First-principles data

Fe2CoPd3Ni2 (space group Pmmm), +3% biaxial strain in the (100) plane, other dimensions held by DFT-LDA → net spin moment 1.23 μB/atom
In₃PAs₂ (space group I4̄m2) by GGA-PBEsol → formation enthalpy -0.19 eV/atom
L10 CuNi, +3% uniaxial strain along [100] by r²SCAN → atomic volume 11.0 Å³ per atom
niobium diantimonide (NbSb₂) (space group C2/m), -2.4% biaxial strain in the (010) plane by r²SCAN → electronic DOS in a window of about ±0.2 eV centered on the Fermi energy 0.149 states/eV per atom, strain energy Es 19.67 meV per atom, direction-averaged in-plane stress σip (positive for tension) -5.779 GPa
ordered Si₀.₅Ge₀.₅ (space group P6₃/mmc) by GGA-PBE (remark: doubtful: it includes the strain energy of another functional's geometry) → E − E(P3m1) 324.6 meV per atom
ordered CdS₀.₅Se₀.₅ (space group P3m1) by r²SCAN → atomic volume 27.2 Å³ per atom
magnesium oxide (MgO) (space group Fm3̄m), +1% biaxial strain in the (001) plane by GGA-PBEsol → CBM effective mass 0.34 mₑ
delta-tungsten mononitride (space group P6̄m2) by GGA-PBEsol → bulk modulus B 407 GPa; vs observed: bulk modulus = 383 GPa
Ba₂SrTi₃O₉ (space group Cmmm), +2.4% uniaxial strain along [100], other dimensions held by r²SCAN → strain energy Es 6.982 meV per atom, uniaxial stress (tension positive) 7.735 GPa
VTaC₂ (space group P6̄), -1.2% biaxial strain in the (11-20) plane by GGA-PBE → atomic volume 10.9 Å³ per atom
Ga₂AlAs₃ (space group P3m1), +2.4% biaxial strain in the (0001) plane by GFN1-xTB (tight binding) → wavenumber of the lowest-lying optical phonon at the Brillouin zone centre (negative if imaginary) 45.11 1/cm
PdZrP₂ (space group P4/nmm) by GGA-PBEsol → atomic volume 15.5 Å³ per atom